{"compound": "Br1 P1 S1", "space_group": "Pbcm, #57", "method": "r2SCAN+D4", "average volume per atom [Å^3/atom]": 29.0}
{"compound": "skutterudite CeFe4P12", "method": "r²SCAN", "average volume per atom [Å^3/atom]": 13.8}
{"compound": "paralaurionite (lead hydroxychloride)", "method": "vdW-DF-cx", "average volume per atom [Å^3/atom]": 17.3, "observed": "volume 17.49 Å³/atom (diffraction)"}
{"compound": "In(SH)S", "space_group": "Pmn21", "method": "GGA-PBEsol", "average volume per atom [Å^3/atom]": 18.1}